Measurements on RbBe2(BO3)F2 (R32) find an optical gap of 8.18 eV (UV absorption edge).
Q: What does DD-RSH-CAM with spin-orbit coupling give for RbBe2(BO3)F2 in R32?
A: The computed E_g is 11.4 eV.